DFT results

We ran LDA on TaTiN2 (tantalum titanium nitride) (P4/mmm, no. 123) (ε_biax = +2.4% in the (001) plane, all other strains zero) and found that its average nearest-neighbour interatomic distance is 2.134 Å, its shortest N nearest-neighbour distance is 2.134 Å and its distance from nitrogen to the furthest atom in its first coordination sphere is 2.193 Å.
We ran r²SCAN0 on NiBr2 (nickel bromide) (R-3m, no. 166) and found that its calculated electronic band gap is 4.75 eV. Measurements on NiBr2 (R-3m) find a band gap of 3.5 eV (single crystal, 100 K, photoconductivity).
When VGe3 (vanadium germanide) (Pm-3n, no. 223) (uniaxial strain ∥ [111]: +2.4%) is calculated with SCAN, the N(E) within ~0.2 eV of EF is 0.521 states/eV per atom, the spin polarisation near the Fermi level is -6.49 % and the largest on-site spin moment is 1.844 μ_B.
When monoclinic KO3Cl (P2_1/m, no. 11) is calculated with LDA, the electron effective mass is 1.68 m_e.
When intermetallic Ag8Cu7Al (P3m1, no. 156) (uniaxial strain ∥ [11-20]: -0.75%) is calculated with GGA-PBE, the average transverse strain is 0.281 %.
When 1T'-TaTe2 (C2/m) (-3% uniaxial strain along [100]) is calculated with GGA-PBE, the N(E) within ~0.2 eV of EF is 0.352 states/eV per atom.
We ran CHGNet 0.3.0 (machine-learned potential) on NbAs (niobium arsenide) (I4_1md, no. 109) (-1.2% equibiaxial strain in (001)) and found that its lowest ω_opt(Γ) (< 0 if imaginary) is 81.07 cm^-1.
We ran r²SCAN on LaFeAl2O6 (lanthanum iron aluminum oxide) (Fm-3m, no. 225) (remark: not the ground state; doubtful) and found that its N(E) within ~0.2 eV of EF is 0.140 states/eV per atom and its spin polarisation near the Fermi level is -96.61 %.
When LaScAl2O6 (lanthanum scandium aluminum oxide) (Imm2, no. 44) is calculated with GGA-PBE, the ΔHf is -3.22 eV atom⁻¹.
We ran PET-OMat-S (machine-learned potential) on Ag3Cu3Sn2 (Amm2) (-1% biaxial strain in the (010) plane) and found that its cell volume per atom is 17.1 Å^3/atom.
When Zr5TiN6 (Pmmm) is calculated with r²SCAN (remark: doubtful: it includes the strain energy of another functional's geometry), the ΔHf is -1.96 eV atom⁻¹.
We ran PBE+D3(BJ) on MoCTe (Cmc2_1, no. 36) and found that its ΔHf is 0.48 eV atom⁻¹.
We ran r²SCAN on BaPbZrHfO6 (P4mm, no. 99) (at p = 5 GPa) and found that its cell volume per atom is 14.1 Å^3/atom.
When ordered Sn0.25Si1.25Ge0.5C (P3m1, no. 156) is calculated with PET-MAD-S 1.6 (machine-learned potential), the ΔHf is 0.32 eV atom⁻¹.
We ran SevenNet-l3i5 (machine-learned potential) on ZrVP (zirconium vanadium phosphide) (Pnma, no. 62) (-0.5% equibiaxial strain in (100)) and found that its cell volume per atom is 15.3 Å^3/atom. Measurements on unstrained ZrVP (Pnma) find a volume of 15.39 Å³/atom (diffraction).
When fcc Ca (Fm-3m, no. 225) (at p = 4 GPa) is calculated with GGA-PBE, the cell parameter a is 5.213 Å, the mass density is 1.879 g/cm^3, the average nearest-neighbour interatomic distance is 3.686 Å, the shortest Ca nearest-neighbour distance is 3.686 Å, the distance from calcium to the furthest atom in its first coordination sphere is 3.686 Å and the (V − V0)/V0 is -16.06 %. In experiments on Ca (Fm-3m) at ambient pressure, a = 5.58 Å. In experiments on Ca (α fcc, Fm-3m) at ambient pressure, the density is 1550 kg/m³ (298 K).
When ordered MnZr0.5Ti0.5O3 (R3, no. 146) is calculated with LDA (remark: not the ground state; doubtful: it includes the strain energy of another functional's geometry), the ΔHf is -2.73 eV atom⁻¹.
When BaMnGe (barium manganese germanide) (P4/nmm, no. 129) (ε_biax = -2.4% in the (001) plane, all other strains zero) is calculated with GGA-PBE, the N(E) within ~0.2 eV of EF is 0.579 states/eV per atom, the largest on-site spin moment is 3.323 μ_B, the elastic strain energy is 7.117 meV per atom and the average in-plane stress (tensile positive) is -1.530 GPa. As measured, unstrained BaMnGe (P4/nmm) has an ordered moment of 3.7 μB (for Mn, by neutron diffraction).
We ran optB88-vdW on TaWS4 (Cm) and found that its ΔHf is -1.20 eV atom⁻¹.
When BiSe3 (P4/mmm) is calculated with PET-OMAD-S (machine-learned potential), the K0 is 70 GPa.
When Cs2LiSbI6 (Fm-3m, no. 225) (+0.75% equibiaxial strain in (001)) is calculated with GGA-PBEsol, the cell volume per atom is 41.3 Å^3/atom.
We ran PET-OMat-S (machine-learned potential) on Ta4Nb3C7 (tantalum niobium carbide) (R3m, no. 160) (remark: without LO-TO splitting) and found that its highest Γ-point phonon frequency is 645 cm^-1.
We ran PBE+D3(BJ) on Zn2Sn2Se3Te3 (Cm) and found that its average distance from the Sn site to its 5 nearest neighbors is 2.855 Å.
We ran GGA-PBEsol on LuTaO4 (P-4m2) and found that its lowest ω_opt(Γ) (< 0 if imaginary) is -144.8 cm^-1.